When B1 BaO is calculated with DFT-PBEsol, the directional harmonic mean hole mass ⟨1/mh*⟩⁻¹ is 0.965 m_e, the Voigt–Reuss–Hill shear modulus is 38.51 GPa, the isotropic Young's modulus in the Voigt–Reuss–Hill (VRH) scheme is 99.24 GPa, the elastic stiffness constant C11 is 138.3 GPa, the elastic stiffness constant C12 is 48.17 GPa and the elastic stiffness constant C44 is 34.67 GPa. When it is measured, the shear modulus is 35.4 GPa, the C11 is 126 GPa, the C12 is 49 GPa and the C44 is 35.5 GPa (single crystal, 293 K, ultrasonic).

When B1 CaSe ((001) biaxial strain, ε∥ = +2.4%, ε⊥ = 0) is calculated with DFT-HSE06, the theoretical band gap is 3.1 eV. In the lab, unstrained CaSe (NaCl structure, Fm-3m) shows a band gap of 3.85 eV (2 K, indirect, X-Gamma).

When GaBPSb [No. 156] (+1.5% biaxial strain parallel to (0001)) is calculated with DFT-PBEsol (remark: doubtful), the εzz (z normal to the (0001) plane) is -0.318 %.

When ZnGeN2 [R3m] is calculated with PET-OMAD-S (machine-learned potential), the elastic stiffness constant C44 is 68.84 GPa, the Poisson's ratio (Hill) is 0.287, the longitudinal sound velocity vl (polycrystalline) is 6.620 km s⁻¹, the transverse sound velocity vt of the polycrystalline aggregate is 3.620 km s⁻¹ and the Debye temperature from elastic constants is 532.5 K.

We ran DFT-PBEsol on Al3P2Sb [No. 156] and found that its V/N is 23 Å³ per atom.

We ran WC on LiCu2Si (lithium copper silicide) [No. 225] (keeping the LiCu2Ge lattice) and found that its average DOS within approximately ±0.2 eV of the Fermi level is 0.236 states/eV per atom and its mean Fermi velocity ⟨vF⟩ is 10.41 10⁵ m/s.

When CuAl [P3m1] is calculated with PW91, the average DOS within approximately ±0.2 eV of the Fermi level is 0.290 states/eV per atom and the mean Fermi velocity ⟨vF⟩ is 7.964 10⁵ m/s.

When Au [Fm-3m] (at 3 GPa) is calculated with MS2, the average DOS within approximately ±0.2 eV of the Fermi level is 0.277 states/eV per atom and the mean Fermi velocity ⟨vF⟩ is 13.59 10⁵ m/s.

We ran PET-OMat-S (machine-learned potential) on half-Heusler ScNiSb ((111) biaxial strain, ε∥ = +1%, ε⊥ = 0) and found that its energy relative to the unstrained structure is 2.761 meV per atom and its mean in-plane stress σ∥ (positive = tensile) is 2.196 GPa.

When SnS2 (tin sulfide) [No. 122] is calculated with AM05, the directional harmonic mean hole mass ⟨1/mh*⟩⁻¹ is 0.598 m_e.

When rutile-type SiO2 is calculated with PET-MAD-S 1.6 (machine-learned potential), the lattice thermal conductivity (κxx + κyy + κzz)/3 at 300 K is 74.54 W/m·K, the basal-plane (⊥ c) lattice thermal conductivity at T = 300 K is 59.37 W/m·K, the phonon thermal conductivity along the c-axis at 300 K is 104.9 W/m·K and the average lattice thermal conductivity of the isotopically pure crystal at 300 K is 76.07 W/m·K. In experiments on it, the thermal conductivity is 80 W/(m K) (single crystal, 295 K, time-domain thermoreflectance).

We ran DFT-PBEsol on intermetallic Au2SnIn [No. 156] and found that its theoretical density is 11.23 g/cm³, its mean nearest-neighbor separation is 2.757 Å, its unit-cell edge length a is 3.874 Å, its cell parameter along the c axis is 7.138 Å and its average Sn-site bond length (12 nearest neighbors) is 3.374 Å.

When L10 TiGa [No. 123] is calculated with DFT-r2SCAN, the Debye temperature from elastic constants is 470.3 K.

When B2 CaCd [Pm-3m] is calculated with DFT (LDA), the average DOS within approximately ±0.2 eV of the Fermi level is 0.617 states/eV per atom, the mean Fermi velocity ⟨vF⟩ is 7.062 10⁵ m/s, the Voigt–Reuss–Hill shear modulus is 22.73 GPa, the isotropic Young's modulus in the Voigt–Reuss–Hill (VRH) scheme is 57.68 GPa, the elastic stiffness constant C11 is 56.59 GPa and the elastic stiffness constant C12 is 34.03 GPa.

When ordered Sc0.5In0.5N [No. 166] is calculated with PET-OMAD-S (machine-learned potential), the elastic stiffness constant C44 is 82.30 GPa, the Poisson's ratio (Hill) is 0.258, the longitudinal sound velocity vl (polycrystalline) is 6.919 km s⁻¹, the transverse sound velocity vt of the polycrystalline aggregate is 3.951 km s⁻¹ and the Debye temperature from elastic constants is 573.5 K.

We ran MEAM (force field) on fcc Al and found that its V/N is 17 Å³ per atom. As measured, it has a volume of 16.41 Å³/atom (diffraction).

When CaCuO2 [P4/mmm] (+1% biaxial strain in the (100) plane) is calculated with PET-OMat-S (machine-learned potential), the energy relative to the unstrained structure is 1.547 meV per atom and the mean in-plane stress σ∥ (positive = tensile) is 1.968 GPa.

When NaAlSi (sodium aluminum silicide) [No. 129] is calculated with DFT-PBEsol (remark: doubtful), the resistivity ρ at 300 K is 94 μΩ·cm. In the lab, NaAlSi (P4/nmm) shows a resistivity of 1660 μΩ cm (tetragonal anti-PbFCl type, in the basal plane, 300 K, electrical transport).

We ran GW (G₀W₀@PBE) on CaSiF6 [No. 225] and found that its theoretical direct band gap is 11.66 eV.

When Sc2AlN3 (scandium aluminum nitride) [No. 139] is calculated with DFT-HSE06, the theoretical direct band gap is 1.422 eV.

When Ti3CdC [Pm-3m] is calculated with DFT (LDA), the bulk modulus is 171 GPa.

When body-centered tetragonal In is calculated with PET-OMat-S (machine-learned potential), the V/N is 28 Å³ per atom. Experiment gives it a volume of 26.02 Å³/atom (diffraction).

We ran DFT-PBE on CaZn2N2 [P-3m1] and found that its V/N is 13 Å³ per atom.

We ran PET-MAD-S 1.6 (machine-learned potential) on RbN3 [P4/mmm] (-1.5% biaxial strain in the (100) plane) and found that its V/N is 19 Å³ per atom.

We ran DFT-PBEsol on YTaO4 (yttrium tantalum oxide) [No. 119] and found that its directional harmonic mean hole mass ⟨1/mh*⟩⁻¹ is 2.871 m_e.

When NbTa2C3 (niobium tantalum carbide) [No. 139] is calculated with DFT-r2SCAN, the lowest zone-centre optic mode frequency (negative when imaginary) is 137.2 1/cm.

We ran PET-OMAD-S (machine-learned potential) on HfWNbC3 [P3m1] and found that its formation energy from the elements is -0.5 eV atom⁻¹.

We ran PET-OMAD-S (machine-learned potential) on PtS (platinum sulfide) [No. 131] (-1.5% axial strain in the [001] direction) and found that its energy relative to the unstrained structure is 1.932 meV per atom and its uniaxial stress (tension positive) is -2.341 GPa.

We ran DFT-PBEsol on D022 NbPd3 [I4/mmm] and found that its elastic stiffness constant C13 is 177.8 GPa, its elastic stiffness constant C33 is 329.6 GPa, its elastic stiffness constant C44 is 124.2 GPa, its Poisson's ratio (Hill) is 0.316, its longitudinal sound velocity vl (polycrystalline) is 5.587 km s⁻¹ and its transverse sound velocity vt of the polycrystalline aggregate is 2.897 km s⁻¹.

We ran DFT-PBEsol on half-Heusler NbRuSb and found that its bulk modulus is 186 GPa.

When fcc Sr is calculated with DFT-PBEsol, the V/N is 52 Å³ per atom. Experimentally, it has a volume of 56.32 Å³/atom (diffraction).

When ordered Mo0.5W0.5C [No. 26] (2/2 SL) is calculated with DFT-r2SCAN, the average DOS within approximately ±0.4 eV of the Fermi level is 0.173 states/eV per atom.